Ba2ZnWO6 [Fm-3m] / HSE06 / formation energy: -2.5 eV per atom
2H-S$_2$Sn [P$\bar{3}$m1] / vdW-DF2 / computed band gap: 0.9 eV [lab value: band gap = 2.48 eV (2H polytype, hexagonal layered, single crystal, 0 K, FTIR optical absorption)]
InBr [Cmcm], on the r2SCAN+rVV10 structure / r2SCAN+rVV10 with independent particles and r2SCAN+rVV10's gap (remark: at long wavelengths) / refractive index: 2.79 / birefringence: 0.346
rock-salt AsTm / optB88-vdW / formation energy: -1.6 eV per atom [lab value: formation enthalpy = -72.8 kcal/mol (NaCl structure)]
akimotoite (MgO$_3$Si) / r2SCAN+rVV10 / formation energy: -3.0 eV per atom [lab value: formation enthalpy = -1490 kJ/mol (ilmenite, 298 K)]
CsCl-type AuTm [Pm$\bar{3}$m] / optB86b-vdW / lattice constant a: 3.517 Å [lab value: a = 3.516 Å (diffraction)]
Ag$_2$Mo$_2$O$_7$ [P$\bar{1}$] / HSEsol / electronic permittivity: 4.68
CHf$_2$Sn MAX phase [P6$_3$/mmc] / AM05 / lattice constant a: 3.301 Å / lattice constant c: 14.337 Å [lab value: a = 3.32, c = 14.388 Å]
In$_4$Se$_3$ [Pnnm] / optB88-vdW / volume: 29 Å³ per atom
sperrylite (As$_2$Pt) / HSE06 / volume: 18 Å³ per atom [lab value: volume = 17.70 Å³/atom (diffraction)]
L12 Rh$_3$Zr [Pm$\bar{3}$m] / RPBE / volume: 16 Å³ per atom [lab value: volume = 15.06 Å³/atom (diffraction)]
alpha-Sn [Fd$\bar{3}$m] / r2SCAN+D3 / TO phonon at Γ: 192 cm⁻¹ / LO phonon at Γ: 192 cm⁻¹ [lab value: zone-centre TO phonon = 202 cm⁻¹ (diamond, zone-centre optical mode, TO and LO degenerate), zone-centre LO phonon = 197 cm⁻¹ (α-Sn, diamond structure, degenerate with TO)]
monticellite (CaMgO$_4$Si) / BLYP / computed band gap: 4.7 eV
half-Heusler NiSnZr [F$\bar{4}$3m] / BEEF-vdW / lattice constant a: 6.177 Å [lab value: a = 6.115 Å (powder X-ray diffraction)]
Br$_9$Cs$_3$Sb$_2$ [P$\bar{3}$m1] / r2SCAN / volume: 39 Å³ per atom [lab value: volume = 37.80 Å³/atom (diffraction)]
PdIn [Pm-3m] / PBE / longitudinal speed of sound: 3.81 km/s / transverse speed of sound: 1.66 km/s / Debye temperature: 209 K
NdScO3 [Pnma] / rVV10 / lattice constant a: 5.853 Å / lattice constant b: 8.087 Å / lattice constant c: 5.627 Å [lab value: a = 5.776, b = 8.003, c = 5.576 Å (orthorhombic perovskite, Pnma setting, powder X-ray diffraction, on the paper's own axes)]
alpha-quartz-type AsGaO$_4$ [P3$_1$21] / r2SCAN0 / computed least direct gap: 6.89 eV
γ-AlTi / PBEsol / volume: 16 Å³ per atom
bismuthinite (Bi2S3) [Pnma] / PBE / volume: 27 Å³ per atom [lab value: volume = 25.36 Å³/atom (diffraction)]
As$_2$CuO$_4$ [P4$_2$/mbc] / LAK / net magnetic moment: 0.1 μB per atom [lab value: net moment = 0.15 μB/atom (at 1.85 K, by SQUID magnetometry, on randomly oriented crystals)]
chalcopyrite ZnSiP2 [I-42d] / MS2 / computed least direct gap: 1.62 eV [lab value: smallest direct gap = 2.98 eV (chalcopyrite, A transition, pseudodirect material)]
perovskite KO$_3$Ta / vdW-DF-cx / volume: 13 Å³ per atom [lab value: volume = 12.69 Å³/atom (298 K, diffraction)]
CsIO$_3$ [R3m] / r2SCANh / volume: 21 Å³ per atom [lab value: volume = 20.37 Å³/atom (296 K, diffraction)]
ilmenite FeTiO3 [R-3] / r2SCANh / isotropic shear modulus: 70.4 GPa / isotropic Young's modulus: 188 GPa / isotropic Poisson's ratio: 0.337 / elastic constant C11: 327 GPa / elastic constant C12: 173 GPa / elastic constant C13: 125 GPa
spinel CdFe$_2$O$_4$ / r2SCANh / lattice constant a: 8.694 Å [lab value: a = 8.69 Å (cF56)]
Nowotny–Juza LiPZn / revPBE / formation energy: -0.6 eV per atom
K$_4$Si$_{23}$ [Pm$\bar{3}$n] / RPBE / volume: 21 Å³ per atom [lab value: volume = 20.24 Å³/atom (diffraction)]
lacunar spinel AlS$_8$V$_4$ [F$\bar{4}$3m] / r2SCANh / volume: 18 Å³ per atom
Al$_2$Gd [Fd$\bar{3}$m] / RPBE / volume: 21 Å³ per atom
vacancy-ordered double perovskite Br$_6$Cs$_2$Te [Fm$\bar{3}$m], r2SCAN+rVV10 optimized structure / G0W0 from r2SCAN, plus r2SCAN's shift by spin-orbit coupling / computed least direct gap: 3.58 eV
HKO [P2$_1$/c] / HSE06 / volume: 14 Å³ per atom [lab value: volume = 14.04 Å³/atom (diffraction)]